Formula  Space group  System  Functional  Remark  Result  experiment
HfTa₂Zr₃GaBi₂  Amm2  -  DFT-LDA  doubtful: the reference from which the result counts may be unsound  ΔE_mix vs. P6̄2m Hf₃Zr₃GaBi₂ and P6̄2m Ta₃Zr₃GaBi₂ -2.188 meV/atom  -
Nb₃Ge₂  P4/mbm  (100) face, 13.6 Å slab  mBEEF  doubtful: it includes the strain energy of another functional's geometry  surface energy 2.18 J m⁻²  -
Ti₄BN₂  Cmcm  point defect Vac(Ti)⁰ (next to 3 N), 42-atom host supercell, chemical potentials taken from the elemental phases  r2SCAN+D3(BJ)  doubtful: it includes the strain energy of another functional's geometry  defect formation enthalpy ΔH_f 4.47 eV  -
ordered Mg₀.₂₅Zn₀.₇₅Te  P3m1  (112̄0) face, 10.8 Å slab  sX-LDA  -  computed band gap 2.56 eV  bulk Mg0.25Zn0.75Te (alloy, F-43m): band gap = 2.4 eV (UV-vis-NIR transmittance)
U₂O₂Te  I4/mmm  point defect Vac(U)⁰, 25-site supercell  DFT (PBEsol)  -  total magnetic moment per cell 23.95 μ_B; max. atomic spin moment m_s 1.986 μ_B  -
beta-silver gallium oxide  -  point defect Cd(Ga), 1 out of 8  BEEF-vdW  doubtful: it includes the strain energy of another functional's geometry  substitution energy E_sub 3.61 eV  -
LaMn₂BSi₂  P4/mmm  point defect C(B), 1 out of 4  DFT (PBEsol)  -  average DOS within approximately ±0.4 eV of the Fermi level 0.657 states/eV per atom; spin polarization near the Fermi level -10.69 %; total magnetic moment per cell 2.355 μ_B; max. atomic spin moment m_s 0.430 μ_B  -
IrPt₃Ni₃  R3̄  (101̄1) face, 11.0 Å slab  HISS  doubtful: it includes the strain energy of another functional's geometry  surface energy 2.19 J m⁻²  -